First-principles data

DFT-r2SCAN gives Cs2ScBr5 in P4/mmm a K0 of 11 GPa. DFT-PBEsol gives Ti2Au4Cd3 in P-3m1 a volume per atom of 18 Å3/atom. AM05 predicts that BaSrZr2O6 in Imm2 (+2% uniaxial strain along [100], other dimensions held) (remark: doubtful) has a harmonic mean of the directional hole effective masses of 2.347 m_e. MS0 predicts that CaCo2Pb2 in I4/mmm has an electronic DOS in a window of about ±0.2 eV centered on the Fermi energy of 0.367 states/eV per atom. DFT-r2SCAN gives corundum-type V2O3 in R-3c (+0.5% biaxial strain in the (11-20) plane) a perpendicular strain ε⊥ along the (11-20) normal of -0.764 %. PET-OMat-S (machine-learned potential) predicts that TbFe4Au in F-43m has an E_form of -0.1 eV/atom. DFT-HSE06 predicts that ordered In0.5Al1.5S0.5Te2.5 in Cm (under 3 GPa) (remark: doubtful) has a harmonic mean of the directional hole effective masses of 0.452 m_e. PBEsol+SOC gives RhCo3Ni2Al6 in I4/mmm an electronic DOS in a window of about ±0.4 eV centered on the Fermi energy of 0.539 states/eV per atom, a highest spin magnetic moment among all atomic sites of 0.260 Bohr magnetons and a maximum absolute m_orb over all atomic sites of 0.011 Bohr magnetons. DFT-HSE06 predicts that Y7Ni2TeSe in Imm2 has a theoretical band gap of 0.0 eV. DFT-r2SCAN predicts that AgCu2PTe4 in Aem2 has a theoretical band gap of 0.0 eV. DFT-r2SCAN predicts that Ni2CoGaO6 in R3 (+3% biaxial strain in the (0001) plane, other dimensions held) has a highest spin magnetic moment among all atomic sites of 1.487 Bohr magnetons, an E_strained − E_unstrained of 26.45 meV atom⁻¹ and an average in-plane stress (tensile positive) of 15.00 GPa. EV93 gives LiY2RuO6 in P21/c (on the lattice of LiLa2RuO6) a magnetic moment of 0.3 μ_B/atom. DFT-r2SCAN gives Ga4AlAsP4 in Imm2 (+2.25% shear strain between [100] and [010]) a theoretical direct gap Eg,dir of 1.682 eV. G0W0+BSE predicts that C7H4BrNS in P21 (under 4.5 GPa) has a refractive index at 589 nm including excitonic effects of 2.166. DFT-HSE06 predicts that Pb2CdSnTe4 in R3m (under 0.5 GPa) has a theoretical direct gap Eg,dir of 0.941 eV. DFT-r2SCAN gives ordered Cd0.5Hg0.5Se0.25Te0.75 in P1 a volume per atom of 34 Å3/atom. HISS predicts that ZrIrSi in P21/m has a theoretical band gap of 0.0 eV. In experiments on ZrIrSi (Pnma), the band gap is 0 eV (a metal, no gap). HSEsol gives Hf6PdSn in P3 an electronic DOS in a window of about ±0.4 eV centered on the Fermi energy of 0.648 states/eV per atom. DFT-PBEsol gives RhC6N6H3 in P-31m ((0001)-plane biaxial strain: +2.4%) a volume per atom of 14 Å3/atom. HISS predicts that TmCd3 in Pm-3m has an electronic DOS in a window of about ±0.2 eV centered on the Fermi energy of 0.436 states/eV per atom, a spin polarization P close to the Fermi level of 4.11 % and a highest spin magnetic moment among all atomic sites of 1.040 Bohr magnetons. r²SCAN-L gives CrRu2Ir6 in C2/m ((001)-plane biaxial strain: +0.8%) an electronic DOS in a window of about ±0.2 eV centered on the Fermi energy of 0.961 states/eV per atom. TM gives Co4Ga in I4/m an electronic DOS in a window of about ±0.2 eV centered on the Fermi energy of 1.183 states/eV per atom, a spin polarization P close to the Fermi level of -67.82 % and a highest spin magnetic moment among all atomic sites of 1.479 Bohr magnetons. vdW-DF-C09 predicts that YAgSn2S4 in P2/m has a theoretical band gap of 0.5 eV. DFT-r2SCAN gives ordered Hf0.5Ti0.5Cr2 in Pmma a maximum distance from Hf to its first-shell neighbors of 3.036 Å. DFT-HSE06 gives Ag2CdSiS3Te in P1 a theoretical band gap of 2.1 eV. PBEsol+DMFT gives Fe5B2Si in I4/mcm (under 12 GPa) a largest long-lived d-shell local moment in the paramagnetic state of 0.720 Bohr magnetons, a largest instantaneous d-shell moment m_inst of 1.847 Bohr magnetons and a mass enhancement factor of 1.968. DFT (LDA) predicts that Cu9InSn2 in P-6m2 (in the Ag9InSn2 lattice) has an electronic DOS in a window of about ±0.4 eV centered on the Fermi energy of 0.351 states/eV per atom. HSE06+D3 gives C18H8O4 in P21/c a density of 1.552 g cm⁻³, an average nearest-neighbour interatomic distance of 1.215 Å, an a-axis lattice constant of 5.845 Å, a b-axis lattice constant of 7.276 Å, a unit-cell edge length c of 29.04 Å and an angle between the a and c axes of the conventional cell of 93.02 degrees. TM gives MnGe2 in P4/mmm (ferromagnetically ordered) an electronic DOS in a window of about ±0.4 eV centered on the Fermi energy of 0.450 states/eV per atom, a spin polarization P close to the Fermi level of -42.72 % and a highest spin magnetic moment among all atomic sites of 0.858 Bohr magnetons. PBEsol+SOC predicts that titanium(III) oxide in Ia-3 has a magnetic moment of 0.3 μ_B/atom. r²SCAN+SOC predicts that WCu2Al in P4/mmm has an electronic DOS in a window of about ±0.2 eV centered on the Fermi energy of 0.228 states/eV per atom. WC gives HfFeSi in P4/nmm an electronic DOS in a window of about ±0.2 eV centered on the Fermi energy of 0.545 states/eV per atom.